Calculated properties

At the SevenNet-0 (machine-learned potential) level, La2PtNiB2N2 [P-4m2, no. 115] shows a Hill shear modulus of 42.93 GPa, a modulus of elasticity (Hill average) of 118.5 GPa, a stiffness matrix element C11 of 203.2 GPa, a stiffness matrix element C12 of 141.3 GPa, a stiffness matrix element C13 of 134.4 GPa and a stiffness matrix element C33 of 257.6 GPa.
At the DFT-PBEsol level, KNa3C4N4 [Pm] (remark: doubtful) shows a hole effective mass mh* harmonically averaged over directions of 8.954 m_0.
According to DFT (r2SCAN), CdScAu2Si2 [P-6m2, no. 187] (remark: without LO-TO splitting) has a top zone-centre optical mode of 334 1/cm.
At the DFT-PBEsol level, NaAlSe2S [Cm, no. 8] (remark: doubtful: it relaxed to a cell whose proportions differ from the given one's by over 8%; without LO-TO splitting) shows a top zone-centre optical mode of 428 1/cm.
At the DFT-PBEsol level, ordered Mg0.5Hg0.5Se0.75Te0.25 [P3m1, no. 156] shows a frequency of the lowest Γ-point optical mode (negative values denote imaginary frequencies) of 19.85 1/cm.
According to DFT-PBEsol, Zr4In2BN [P-3m1, no. 164] has a frequency of the lowest Γ-point optical mode (negative values denote imaginary frequencies) of 60.88 1/cm, a phonon contribution to the basal-plane electrical resistivity at 300 K of 25.44 μΩ-cm, a c-axis resistivity due to electron-phonon scattering at 300 K of 75.31 μΩ-cm, a λep of 0.301 and an electron mean free path (EMFP) at 300 K of 6.530 nm.
At the rVV10 level, YHCl2 [P63/mmc] shows a bulk modulus of 33 GPa.
According to hybrid DFT (HSE06), Cd3In2GaP3Se3 [Cm] (remark: without LO-TO splitting) has a top zone-centre optical mode of 348 1/cm.
At the hybrid DFT (HSE06) level, K2BaMgP2 [P-4m2, no. 115] shows a cell volume per atom of 32.5 Å³ per atom.
At the HISS level, Li2ZnSnSeTe3 [Cm] shows a theoretical energy gap of 1.61 eV.
At the optB86b-vdW level, B2 TiRu (+6.75% [001]/[110] shear strain) shows a near-Fermi-level density of states (DOS, window half-width ≈ 0.2 eV) of 0.264 states/eV per atom, a mean magnitude of the group velocity on the Fermi surface of 7.088 10⁵ m/s, a strain energy per atom of 18.11 meV atom⁻¹ and a shearing stress of 6.087 GPa.
According to DFT (r2SCAN), B19 VPt [Pmma] has a D_calc of 14.58 g/cm^3, an average distance from each atom to its closest neighbor of 2.664 angstrom, a cell length a of 4.378 angstrom, a cell length b of 2.681 angstrom, a c lattice constant of 4.776 angstrom and a mean distance between the vanadium site and the 12 closest atoms of 2.702 angstrom. In experiments on VPt (Pmma), a = 4.42 Å (on the paper's own axes).
According to optPBE-vdW, AlP3 [R-3m, no. 166] has a near-Fermi-level density of states (DOS, window half-width ≈ 0.2 eV) of 0.090 states/eV per atom, a Hill shear modulus of 37.64 GPa, a modulus of elasticity (Hill average) of 94.91 GPa, a stiffness matrix element C11 of 163.2 GPa, a stiffness matrix element C12 of 46.68 GPa and a stiffness matrix element C13 of 27.93 GPa.
According to vdW-DF-cx, LaYO2BrI [Imm2, no. 44] has a ΔHf of -3.22 eV per atom.
According to DFT (r2SCAN), WZnAl2 [I-4m2, no. 119] (under an applied pressure of 15 GPa) has a cell length a of 3.609 angstrom, a c lattice constant of 8.226 angstrom, a D_calc of 9.399 g/cm^3, an average distance from each atom to its closest neighbor of 2.552 angstrom, a shortest bond length from Zn to its first coordination sphere of 2.552 angstrom and a maximum first-shell Zn–neighbour separation r_max of 2.736 angstrom.
According to MGGAC, BaCuO2 [Cmcm, no. 63] has a theoretical energy gap of 0.00 eV.
According to PET-OMat-S+D3(BJ) (machine-learned potential), Li2MgH4 [I4/mmm, no. 139] (remark: without LO-TO splitting) has a top zone-centre optical mode of 1751 1/cm.
At the hybrid DFT (HSE06) level, InAlO3 [P63/mmc, no. 194] (under an applied pressure of 3 GPa) shows a theoretical direct gap Eg,dir of 4.552 eV.
According to DFT (r2SCAN), Rb2KTlBr4 [P2/m, no. 10] has a frequency of the lowest Γ-point optical mode (negative values denote imaginary frequencies) of 29.17 1/cm.
At the DFT-PBEsol level, AlB3SbAs3 [Pm, no. 6] (remark: without LO-TO splitting) shows a top zone-centre optical mode of 651 1/cm.
According to DFT (r2SCAN), InGaAlN3 [Cm, no. 8] (+0.8% (010) biaxial strain) has a theoretical energy gap of 1.56 eV.
According to MACE-MPA-0+D3(BJ) (machine-learned potential), ordered ZnS0.8Te0.2 [R3m, no. 160] has a ΔHf of -0.73 eV per atom.
At the DFT-PBEsol level, MgAgAl4 [C2/m, no. 12] (+1.6% (001) biaxial strain) (remark: doubtful) shows a strain energy per atom of 2.782 meV atom⁻¹.
According to DFT-PBEsol, Ga3P2As [P3m1] (+1.5% biaxial strain in the (0001) plane) has a strain energy per atom of 4.679 meV atom⁻¹ and an average in-plane stress (tensile positive) of 2.601 GPa.
At the DFT (r2SCAN) level, In4GaAlN6 [P3m1, no. 156] shows a hole effective mass mh* harmonically averaged over directions of 0.236 m_0.
At the rVV10 level, ordered GeS1.5Se0.5 [Pm, no. 6] (+2% (100) biaxial strain) shows a cell volume per atom of 21.6 Å³ per atom.
At the DFT (r2SCAN) level, ZrSnO4 [I-4m2, no. 119] shows a cell volume per atom of 14.1 Å³ per atom.
At the DFT-PBEsol level, ScY3Ga2N6 [P3m1, no. 156] shows a Hill shear modulus of 33.98 GPa, a modulus of elasticity (Hill average) of 93.48 GPa, a stiffness matrix element C11 of 184.4 GPa, a stiffness matrix element C12 of 109.5 GPa and a stiffness matrix element C13 of 112.9 GPa.
According to DFT (LDA), Na2CaSnBr6 [R3, no. 146] has a theoretical direct gap Eg,dir of 3.276 eV.
At the DFT-PBEsol level, GaAl4Sb5 [I-4m2] (remark: doubtful) shows an average lattice thermal conductivity at 300 K of 28.75 W/m-K, a κL perpendicular to c at 300 K of 32.38 W/m-K, an isotopically pure lattice thermal conductivity κ_pure at 300 K, averaged over x, y and z of 29.20 W/m-K and a long-wavelength index of refraction (isotropic average) of 3.597.
At the HISS level, TaPd3Si2 [P4/mmm, no. 123] shows a theoretical energy gap of 0.00 eV.
According to HSEsol, RhPdZnGa [Cmm2, no. 35] has a theoretical energy gap of 0.00 eV.